Compound & Symmetry & System & Method & Remark & Result & experiment \\
\hline
PbBrI & R3m, No. 160 & atomically thin sheet, 2 monolayers & vdW-DF-cx & doubtful & ionization potential (IP) 6.88 eV & - \\
(10$\bar{1}$0) ordered W$_{0.5}$Mo$_{0.5}$Si surface & P$\bar{3}$m1, No. 164 & film 10.7 angstroms in thickness & PW91 & - & E$_{vac}$ − E$_{F}$ 4.73 eV & - \\
ZrMoS$_{4}$ & Pmmn, No. 59 & Lu incorporated on the Zr sublattice ($\mathrm{Lu_{Zr}}$), sublattice concentration 1/4 & GGA-PBEsol & doubtful: it includes the strain energy of another functional's geometry & substitution energy E$_{sub}$ 0.84 eV & - \\
(010) orthorhombic platinum monosilicide surface & Pnma, No. 62 & film 5.4 angstroms in thickness & MACE-MPA-0 (machine-learned potential) & - & γ$_{surf}$ 1.41 J/m^2 & - \\
Ru$_{2}$Pt$_{2}$NiAl$_{5}$ & P4mm, No. 99 & neutral Ru vacancy ($\mathrm{V_{Ru}}$) (next to 8 Al, 1 Pt and 5 Ru), 40 atoms per supercell & GGA-PBE & - & N(E) within ~0.4 eV of E$_{F}$ 0.384 states/eV per atom & - \\
LiRh2As & Fm-3m & (110) surface, 6.2 Å film & DFT-LDA & - & N(E) within ~0.2 eV of E$_{F}$ 0.436 states/eV per atom & - \\
Pb4S2TeSe & Fmm2 & - & HSE & - & computed energy gap 0.97 eV & - \\
(110) zinc-blende Si$_{0.5}$Ge$_{0.5}$ surface & - & 5.9-Å-thick slab passivated with hydrogen & GGA-PBE & - & computed energy gap 1.55 eV & Si0.5Ge0.5 (alloy, amorphous): optical gap 1.43 eV (film, hydrogenated a-Si,Ge:H, about 50 at.% Ge, magnetron sputtered, Tauc plot) \\
pyrite-type PtBi2 & Pa-3 & - & vdW-DF-cx & doubtful: it includes the strain energy of another functional's geometry & enthalpy of formation -0.16 eV atom⁻¹ & - \\
Mg$_{2}$In & P$\bar{6}$2m, No. 189 & Au incorporated on the Mg sublattice ($\mathrm{Au_{Mg}}$) (12-fold site), 5.56% Au doping & revPBE & - & N(E) within ~0.4 eV of E$_{F}$ 0.395 states/eV per atom & - \\
ordered MoS$_{1.5}$Se$_{0.5}$ & Pm, No. 6 & atomically thin sheet, number of layers: 1 & DFT-LDA & - & computed energy gap 1.63 eV & MoS1.5Se0.5 (alloy, P63/mmc): optical gap 1.79 eV (1 layer, photoluminescence) \\
zirconium & - & slab cut parallel to the (0001) plane, approximately 13 Å thick, with Ti on the outermost Zr sites & GGA-PBEsol & - & ⟨d$_{NN}$⟩ 2.941 Å; thickness between the outermost atoms 9.692 Å; nearest-neighbour distance from a substitution site to the rest of the slab 2.881 Å & - \\
BaZrO3 & I4/mcm & N substituting for O (6-fold site), 16.7% N & r²SCAN & - & total spin moment per cell 1 Bohr magnetons & - \\
ordered W$_{0.25}$Mo$_{0.75}$N & P$\bar{6}$m2, No. 187 & Cl incorporated on the N sublattice ($\mathrm{Cl_{N}}$) (next to 6 Mo), sublattice concentration 1/16 & GGA-PBEsol & doubtful: it includes the strain energy of another functional's geometry & substitution energy E$_{sub}$ 4.80 eV & - \\
HfZrTi$_{2}$Ge$_{2}$Si$_{6}$ & C2, No. 5 & - & r²SCAN & - & N(E) within ~0.4 eV of E$_{F}$ 0.323 states/eV per atom; E$_{mix}$ (ref. HfTiGeSi$_{3}$ and ZrTiGeSi$_{3}$, both C2) 0.160 meV atom⁻¹ & - \\
HfTiN & Cmmm & - & WC & - & N(E) within ~0.4 eV of E$_{F}$ 0.488 states/eV per atom & - \\
ordered AlAs$_{0.5}$P$_{0.5}$ & Cm, No. 8 & - & MACE-MPA-0+D3(BJ) (machine-learned potential) & - & G$_{VRH}$ 38.14 GPa; E$_{Hill}$ 101.1 GPa; elastic stiffness c11 156.2 GPa; elastic stiffness c12 69.64 GPa; elastic stiffness c13 61.29 GPa; elastic stiffness c33 168.3 GPa & - \\
magnesium germanium nitride & P3m1, No. 156 & Bi incorporated on the Ge sublattice ($\mathrm{Bi_{Ge}}$), biaxially strained by -0.5% in the ordered crystal's own (0001) plane, 1 out of 9 & GGA-PBEsol & doubtful: the moment doesn't fit the electron count, so bands are partly filled on this k-mesh & total spin moment per cell 0.778 Bohr magnetons; largest single-site spin moment (m$_{max}$) 0.125 Bohr magnetons & - \\
TiAsCl & P3m1, No. 156 & neutral Li at an interstitial site ($\mathrm{Li_{i}}$), biaxial ε$_{∥}$ = +1% on (0001), 27 atoms/cell & PBE+D3(BJ) & doubtful & total spin moment per cell 0.289 Bohr magnetons; largest single-site spin moment (m$_{max}$) 0.027 Bohr magnetons & - \\
ordered Ga$_{0.25}$Al$_{0.75}$As & Cm, No. 8 & - & HSE06@PBE & - & computed direct band gap 1.843 eV & Ga0.25Al0.75As (alloy, F-43m): smallest direct gap 2.42 eV (300 K, Schottky barrier photoresponse) \\
TaWMoSi$_{6}$ & Cm, No. 8 & neutral Ta on the Si site ($\mathrm{Ta_{Si}}$) (next to 3 Mo, 5 Si and 2 Ta), 27 atoms per supercell & r²SCAN & - & average outward relaxation of the first-neighbor shell around the defect 0.052 Å; largest atomic shift in the host crystal 0.087 Å & - \\
MoWSSe$_{3}$ & P3m1, No. 156 & - & PBE+D3(BJ) & - & lattice constant a 3.247 Å; unit cell dimension c 12.58 Å & - \\
Mo4AlCrN6 & R3 & - & PET-OMat-S (machine-learned potential) & - & cell volume per atom 9.6 Å3/atom & - \\
(100) LiAgSe surface & P2$_{1}$, No. 4 & film 12.3 angstroms in thickness & GGA-PBEsol & - & γ$_{surf}$ 0.42 J/m^2 & - \\